Computed values

Formula, Symmetry, System, Theory, Remark, Result, measured
Mg₃CuO₄, Pm3̄m, -1% (001) biaxial strain, optB88-vdW, -, computed band gap 0.00 eV, -
La₂Cr₂GeO₉, C2/m, -, PBE+U, -, a-axis length 17.18 angstrom; unit-cell parameter b 5.853 angstrom; c-axis length 7.608 angstrom; angle between the a and c axes of the conventional cell 111.3 deg, -
SrCuP, P6₃/mmc, -, vdW-DF2, without LO-TO splitting, highest Γ-point phonon frequency 229 cm-1, -
Ga₅P₄Sb, I4̄m2, -, GGA-PBEsol, -, computed minimum vertical band gap 0.677 eV, -
In2Au3Sn2, C2/m, -, GGA-PBE, -, ρ_calc 10.32 g/cm³; mean nearest-neighbor separation 2.866 angstrom; a-axis length 6.518 angstrom; unit-cell parameter b 3.883 angstrom; c-axis length 13.65 angstrom; angle between the a and c axes of the conventional cell 99.86 deg, -
In2AsSb, C222, -1% uniaxial strain along [100], GGA-PBEsol, -, volume 24.4 Å3/atom, -
Al2B2N3P, Cm, -, RPBE, -, electron effective mass m* 0.50 m_e, -
wurtzite CdS, P63mc, -1.2% biaxial strain in the (0001) plane, DFT-LDA, -, energy relative to the unstrained structure 2.327 meV/atom; mean in-plane stress σ∥ (positive = tensile) -1.262 GPa, -
cubic barium stannate, Pm3̄m, +3% (111) biaxial strain, PET-MAD-S 1.6 (machine-learned potential), -, volume 14.7 Å3/atom, unstrained BaSnO3 (Pm-3m): volume = 13.87 Å³/atom (diffraction)
niobium phosphide (NbP), P6̄m2, "-2.25% (101̄0) biaxial strain, out-of-plane dimension fixed", SCAN, -, computed band gap 0.00 eV, "unstrained NbP (I41md): band gap = 0 eV (a metal, no gap)"
NiPd, P-3m1, "-1.5% uniaxial strain along [11-20], other dimensions held", GGA-PBE, -, mean nearest-neighbor separation 2.541 angstrom; minimum distance from Pd to its nearest neighbors 2.622 angstrom; maximum first-shell bond length around palladium 2.839 angstrom, -
InVC₂, P3m1, "ε_[0001] = -2%, uniaxial", GGA-PBE, -, average strain perpendicular to the loading direction 0.471 %, -
CsCl-type rubidium iodide, -, -, GLLB-SC, -, electron effective mass m* 0.33 m_e, "RbI (Fm-3m): electron mass = 0.72 m_e (polaron mass, cyclotron resonance)"
TaSiC2, R3m, -, PET-OMAD-S (machine-learned potential), without LO-TO splitting, highest Γ-point phonon frequency 751 cm-1, -
sodium bismuth fluoride (NaBiF₄), R3̄m, -, GGA-PBE, doubtful, electron effective mass m* 1.31 m_e, -
alpha-Ga2O3, R-3c, "+1% biaxial strain in the (0001) plane, other dimensions held", PET-OMAD-S (machine-learned potential), -, energy relative to the unstrained structure 3.191 meV/atom; mean in-plane stress σ∥ (positive = tensile) 5.146 GPa, -
TaNb₃P₄, Pmm2, -, WC, -, volume 15.7 Å3/atom, -
Pb2BiTaO6, Amm2, -2.25% biaxial strain in the (001) plane, GGA-PBEsol, -, maximum first-shell bond length around tantalum 1.895 angstrom; strain perpendicular to the (001) plane 4.248 %, -
Zn₆SeTe₅, P3m1, "ε_[11̄00] = -1%, uniaxial", vdW-DF-cx, -, directional harmonic mean hole mass ⟨1/mh*⟩⁻¹ 0.248 m_e; energy relative to the unstrained structure 0.567 meV/atom; uniaxial tensile stress (negative in compression) -0.611 GPa, -
tetragonal barium titanate, -, -1.2% (110) biaxial strain, PET-OMAD-S (machine-learned potential), -, volume 12.5 Å3/atom, unstrained BaTiO3 (P4mm): volume = 12.86 Å³/atom (diffraction)
InGa₃As₂Sb₂, P3m1, "+2.4% (0001) biaxial strain, out-of-plane dimension fixed", GGA-PBE, -, energy relative to the unstrained structure 10.97 meV/atom; mean in-plane stress σ∥ (positive = tensile) 2.435 GPa, -
PdCu₃InBi, P6̄m2, -, r²SCAN, -, ΔEf 0.09 eV/atom, -
ZrCrMnOs, I4̄m2, lattice parameters set to ZrMoMnOs values, GGA-PBE, -, DOS near EF (about ±0.4 eV) 1.278 states/eV per atom; max. atomic spin moment ms 2.350 μ_B, -
Hf₂ZrSe₅Te, Cm, -, PBE+D3(BJ), -, ΔEf -1.25 eV/atom, -
Cs₆AuCuO₂, P6̄m2, -, GGA-PBEsol, -, volume 36.6 Å3/atom, -
indium tantalate (InTaO₄), P4̄m2, -, DFT-LDA, -, ΔEf -2.61 eV/atom, -
Sr₂NbSnO₆, P4/m, -, MACE-MPA-0 (machine-learned potential), -, volume 13.8 Å3/atom, -
As2S3, C2/m, -, PBE+D3(BJ), -, volume 20.5 Å3/atom, As2S3 (P21/c): volume = 23.38 Å³/atom (diffraction)
Pt₃Ag₅, Pm, -, SevenNet-0 (machine-learned potential), -, ΔEf 0.03 eV/atom, -
SiSn, P6₃mc, -, GGA-PBEsol, -, bulk modulus B0 62 GPa, -
Sr₂HfTiO₆, P4/mmm, -, CHGNet 0.3.0 (machine-learned potential), -, volume 13.3 Å3/atom, -
MnFe₂Ni₃, P2/m, -, MACE-MPA-0 (machine-learned potential), without LO-TO splitting, highest Γ-point phonon frequency 269 cm-1, -